First-principles data

Crystal, Symmetry, Case, Method, Remark, Result, measured
cubic GaN, -, -, MACE-MPA-0 (machine-learned potential), -, mean atomic volume 11.7 Å^3/atom, GaN (P63mc): volume 11.52 Å³/atom (diffraction)
MoP2, #36, "(010)-oriented surface, 22.3 Å thick", DFT-r2SCAN, -, WF 4.87 eV, -
rock-salt HfC, Fm-3m, "(001) surface, 9.3 Å film", rVV10, doubtful: it includes the strain energy of another functional's geometry, surface energy σ 1.98 J/m², "HfC (phase not stated): mean surface energy 2.13 J/m² (1723 K, multiphase equilibrium)"
RuCo, #10, "(001)-oriented surface, 19.1 Å thick", DFT-PBE, -, N(E) within ~0.2 eV of EF 1.455 states/eV per atom; spin polarisation of the electronic states near the Fermi level -7.95 %; max. atomic spin moment ms 1.488 Bohr magnetons, -
spinel MgIn2O4, Fd-3m, -, DFT-PBE, -, mean atomic volume 13.5 Å^3/atom, -
InGaSSe, #160, "2D form, 2-layer slab", PET-OMat-S+D3(BJ) (machine-learned potential), -, cleavage energy 0.31 J/m², -
SnSi3CGe3, Cm, -, RPBE, -, calculated largest gap near EF 0.275 eV; calculated electronic gap between occupied and empty levels 0.275 eV, -
CdHgZnS3, #44, "(010)-oriented surface, 7.9 Å thick", PBE0@PBE, -, electron affinity (EA) 3.73 eV, -
ScCu2, #139, "silver substituting for copper, 1 of 18 replaced", revPBE, doubtful: it includes the strain energy of another functional's geometry, energy of substitution 0.11 eV, -
CdZnO2, #156, "nickel substituting for zinc, 1 of 9 replaced", AM05, -, net spin magnetisation per cell 2.08 Bohr magnetons; max. atomic spin moment ms 1.615 Bohr magnetons, -
GaAlNP, P3m1, "(11-20) surface, 3.5 Å film", PBE+D4, -, ionization potential (IP) 5.72 eV, -
Te5Se, #3, "(100)-oriented surface, 17.4 Å thick", PBE+D3, -, electron affinity (EA) 4.52 eV, -
rhombohedral Sb2Se3, R-3m, "sheet, 1 layer", r2SCAN+rVV10, -, ionization potential (IP) 5.59 eV, "Sb2Se3 (orthorhombic, Pbnm setting, Pnma): ionisation energy 5.13 eV ((100) face, XPS valence band edge and secondary electron cut-off)"
K2SiF6, -, "(110)-oriented film, ~12 Å thick, outermost F replaced by Br", DFT-PBE, -, electron affinity (EA) 2.47 eV, -
B2 CoAl, Pm-3m, -, DFT-PBEsol, -, mean atomic volume 11.2 Å^3/atom, -
Pb4SnS3Te2, #42, -, DFT-r2SCAN, -, a 6.178 angstrom; unit cell dimension b 6.196 angstrom; length of lattice vector c 30.90 angstrom, -
In4SeS3, Pm, "Br substituting for Se, 1 in 4", DFT-r2SCAN, -, a 4.610 angstrom; unit cell dimension b 4.009 angstrom; length of lattice vector c 10.95 angstrom; average distance from the dopant site to its 3 nearest neighbors 2.911 angstrom; ΔV_atom/V_atom -1.330 %, -
Bi2Te2Se, #166, "2D form, 3-layer slab", DFT (LDA), -, ionization potential (IP) 5.28 eV, -
Hf5Te4, #87, "(001)-oriented surface, 5.7 Å thick", DFT-PBE, -, mean NN distance 2.865 angstrom; z_max − z_min of the slab's atomic positions 4.303 angstrom; minimum nearest-neighbour distance 2.826 angstrom, -
zinc-blende InP, #216, "(110)-oriented surface, 16.8 Å thick", Vashishta (force field), -, surface energy σ 0.60 J/m², "surface energy 0.86 J/m² (single crystal, (110) face, indentation bend fracture)"
MnVAlB2, C2/m, -, DFT-PBEsol, -, "N(E) within ~0.4 eV of EF 0.504 states/eV per atom; E_mix (ref. Mn2AlB2 and V2AlB2, both Cmmm) -18.87 meV atom⁻¹", -
α-Si3N4, P31c, "S substituting for N (site 4 of 4), 1 in 16", DFT (LDA), "doubtful: the moment doesn't fit the electron count, so bands are partly filled on this k-mesh", net spin magnetisation per cell 0.604 Bohr magnetons; max. atomic spin moment ms 0.101 Bohr magnetons, -
Ru2Al3, -, "(001)-oriented film, approximately 7 Å thick", PW91, doubtful, N(E) within ~0.2 eV of EF 0.212 states/eV per atom, -
WSeTe, #164, "2D form, 1 ML", DFT (LDA), doubtful: it includes the strain energy of another functional's geometry, E_f -0.28 eV/atom, -
ferroelectric orthorhombic ZrO2, -, "(100)-oriented surface, 10.6 Å thick", DFT-PBE, -, surface energy σ 1.09 J/m², "ZrO2 (monoclinic, P21/c): mean surface energy 2.9 J/m² (surface enthalpy, hydrated surface, averaged over facets, calorimetry on nanoparticles)"
Ge2SnSiO8, #1, -, MACE-MPA-0 (machine-learned potential), -, E_f -2.01 eV/atom, -
Ga2Al2P3As, R3m, -, DFT (LDA), -, calculated largest gap near EF 1.271 eV; calculated electronic gap between occupied and empty levels 1.271 eV, -
MgB2Si2, #14, "neutral antisite silicon on the magnesium sublattice, 30-site supercell, all Δμ = 0 relative to the elemental phases", DFT-r2SCAN, -, E_f 1.15 eV, -
MoN, P63/mmc, -, PBE+rVV10L, -, N(E) within ~0.4 eV of EF 0.394 states/eV per atom, -
GeSiO4, #4, -, DFT-PBEsol, -, a 4.999 angstrom; unit cell dimension b 5.037 angstrom; length of lattice vector c 7.036 angstrom, -
LaVGe3, #194, "potassium substituting for lanthanum, 1 of 6 replaced", DFT-r2SCAN, -, energy of substitution 2.65 eV, -
2H-AlP, -, "(10-10)-oriented surface, 16.7 Å thick", DFT-PBEsol, doubtful: it includes the strain energy of another functional's geometry, surface energy σ 0.88 J/m², -